Al$_{2}$GaSb$_{3}$ in P3m1, trigonal by r2SCAN → calculated smallest valence-to-conduction band gap at the same k-point 0.723 eV
GaP, Si$_{\mathrm{Ga}}$ center, on 1 of 16 sublattice sites by PBEsol → calculated largest gap near E$_{F}$ 1.393 eV, calculated energy separation between the highest filled and lowest empty states 0.000 eV [measured: GaP (F-43m): band gap = 2.24 eV (p-type)]
LiCl in Immm, orthorhombic, Vac$_{\mathrm{Cl}}^{0}$ center, -2% biaxial strain in the (110) plane, 32-atom supercell by r2SCAN → net μ$_{spin}$ per cell 1 μ_B, largest single-site spin moment (m$_{max}$) 0.009 μ_B
TiAg$_{2}$BaS$_{4}$ (010) in I222, orthorhombic, 3.5 Å thick film by r2SCAN → valence band maximum below the vacuum level 5.95 eV
VW2NbS8 in Pmm2, neutral V-on-W antisite (site 2 of 2), 24-atom cell, from the pure elements by PBE+D3(BJ) → ΔE$_{f}$ -0.01 eV
AlN, 2D slab by revPBE+D3(BJ) → conduction band minimum below the vacuum level 2.25 eV
TiCoF$_{6}$ in Fm$\bar{3}$m, cubic by r²SCAN+rVV10 (remark: not the ground state) → density of electronic states g(E) within roughly 0.4 eV on either side of the Fermi level 0.493 states/eV per atom, DOS spin polarization near E$_{F}$ -100 %, largest single-site spin moment (m$_{max}$) 2.661 μ_B
α-Si$_{3}$N$_{4}$ by HSE06 → calculated largest gap near E$_{F}$ 6.106 eV, calculated energy separation between the highest filled and lowest empty states 6.106 eV [measured: optical gap = 5.6 eV (powder, diffuse reflectance edge)]